| Formula | Symmetry | Case | Functional | Result | experiment |
|---|---|---|---|---|---|
| K₃NiO₂ | I4/mmm, #139 | - | r2SCAN | D_calc 2.73 g/cm^3; formation energy with respect to competing phases 15 meV/atom; atomization energy per atom 3.30 eV atom⁻¹ | - |
| Rb₂AgTaTe₄ | Fddd, #70 | - | r2SCAN+rVV10 | mean atomic volume 37 Å3/atom | - |
| W₉Ir₉B₂ | Pmm2, #25 | - | PBE | mean atomic volume 14 Å3/atom | - |
| CaRuO₃ | Pnma, #62 | - | PBE | mean atomic volume 12 Å3/atom | volume = 11.29 Å³/atom (diffraction) |
| Sr4Co2Fe2O11 | Fmmm | - | r2SCAN+U | ΔEf -2.1 eV atom⁻¹ | - |
| Rb₅NaSe₃ | Amm2, #38 | - | G₀W₀@r2SCAN, before the exciton | calculated G₀W₀ quasiparticle gap (excitonic effects neglected) 3.61 eV | - |
| K₂BC₃N₃ | Fdd2, #43 | - | HSE06 | calculated band-gap energy 3.4 eV | - |
| double perovskite Ba₂MnMoO₆ | - | start: r²SCAN | DFT (r2SCAN) | r²SCAN bandgap before the G₀W₀ correction 0.97 eV | - |
| Ti3AlB2 | Pmmm | - | r2SCAN | D_calc 4.28 g/cm^3; formation energy with respect to competing phases 41 meV/atom; atomization energy per atom 5.71 eV atom⁻¹; total density of states (TDOS) at EF 0.40 per eV per atom | - |
| MoNiP₂ | P6₃/mmc, #194 | - | r2SCAN | mean atomic volume 13 Å3/atom | - |
| LuAgSe₂ | P2₁2₁2₁, #19 | - | r2SCAN+D4 | calculated band-gap energy 1.6 eV | - |
| Rb3Cu3Bi2 | R-3m | - | r2SCAN+rVV10 | D_calc 5.74 g/cm^3; atomization energy per atom 2.63 eV atom⁻¹ | - |
| RbSc2I2F5 | I4/mmm | - | r2SCAN+rVV10 | mean atomic volume 22 Å3/atom | - |
| corundum-type Cr₂O₃ | - | double counting: fixed, kelvin: 600 | PBEsol+DMFT at 600 K with a fixed double counting | magnetic-ion PDOS normalized to the total DOS at the poorer DMFT gap edge (0 when the gap is absent or determined by a wide band) 77 % | - |
| TlBr | P4/nmm | - | PBE | D_calc 6.94 g/cm^3; formation energy with respect to competing phases 44 meV/atom; atomization energy per atom 2.53 eV atom⁻¹ | TlBr (CsCl type, Pm-3m): cohesive energy = 2.389 eV per atom; TlBr (Pm-3m): density = 7.57 g/cm³ (single crystal, 293 K) |
| K3Ag3Sb2 | R-3m | - | HSE06 | calculated band-gap energy 1.8 eV | - |
| TlAl₃TeO₈ | R3̄m, #166 | - | r2SCAN+rVV10 | D_calc 4.65 g/cm^3; atomization energy per atom 5.25 eV atom⁻¹ | - |
| KMgBr₃ | Pm, #6 | - | G₀W₀@r2SCAN, before the exciton | calculated G₀W₀ quasiparticle gap (excitonic effects neglected) 6.87 eV | - |
| BaGdCl5 | C2/c | - | r2SCAN+rVV10 | ΔEf -2.9 eV atom⁻¹ | - |
| CoNbSe2 | P21/c | - | r2SCAN+rVV10 | mean atomic volume 20 Å3/atom | - |
| MnGa | Pmma, #51 | - | r2SCAN | magnetic moment per atom 0.0 μ_B/atom | - |
| U₂SiN₄ | I4/mmm, #139 | - | r2SCAN | D_calc 11.57 g/cm^3; formation energy with respect to competing phases 182 meV/atom; atomization energy per atom 6.30 eV atom⁻¹; total density of states (TDOS) at EF 0.36 per eV per atom | - |
| Ce₂B₃C₅ | Amm2, #38 | - | r2SCAN | ΔEf -0.3 eV atom⁻¹ | - |
| UO₂(OH) | I4/m, #87 | - | r2SCAN+U | modulus of rigidity 37.2 GPa; Young's modulus E 89.3 GPa | - |